Computed values

With DFT-PBEsol, we obtain for Co3Rh3W2 (space group Amm2) (under uniaxial strain of +2% in the [001] direction) an atomic volume of 12.8 Å³ per atom.
With DFT-PBEsol, we obtain for Al3AsSb2 (space group P3m1) (under biaxial strain of -2% in the (10-10) plane) an atomic volume of 26.4 Å³ per atom.
Calculations on WVCN (space group R3m) (under uniaxial strain of -1% in the [0001] direction) with DFT-PBEsol yield an atomic volume of 9.6 Å³ per atom.
Calculations on rock-salt LiCl (space group Fm-3m) with MACE-MPA-0 (machine-learned potential) yield an atomic volume of 17.4 Å³ per atom. In the lab, it shows a volume of 17.00 Å³/atom (diffraction).
With SevenNet-0 (machine-learned potential), we obtain for AuCuSn2 (space group Imm2) (+1% biaxial strain in the (010) plane) an atomic volume of 21.8 Å³ per atom.
With revPBE, we obtain for Ta2O5 (space group Cmmm) (+1.5% biaxial strain in the (001) plane) an atomic volume of 14.7 Å³ per atom. Experiment gives unstrained Ta2O5 (Pmmm) a volume of 12.73 Å³/atom (diffraction).
With DFT-PBE, we obtain for γ''-FeN (under uniaxial strain of +1.6% in the [110] direction) an atomic volume of 9.5 Å³ per atom. When unstrained FeN (F-43m) is measured, the volume is 9.99 Å³/atom (diffraction).
Calculations on TaCrO4 (space group I41md) (non-spin-polarized) with DFT-PBEsol yield an atomic volume of 10.3 Å³ per atom.
Calculations on Ir5Mn3C2 (space group Amm2) with DFT-PBE yield an atomic volume of 13.0 Å³ per atom.
Calculations on AlCo2Ta (space group P4/mmm) with DFT-PBE yield an atomic volume of 12.9 Å³ per atom.
Calculations on Pb2TaSnO6 (space group P4/mmm) with PET-OMAD-S (machine-learned potential) yield an atomic volume of 13.6 Å³ per atom.
With GFN1-xTB (tight binding), we obtain for GaB3N2P2 (space group P-6m2) an atomic volume of 13.5 Å³ per atom.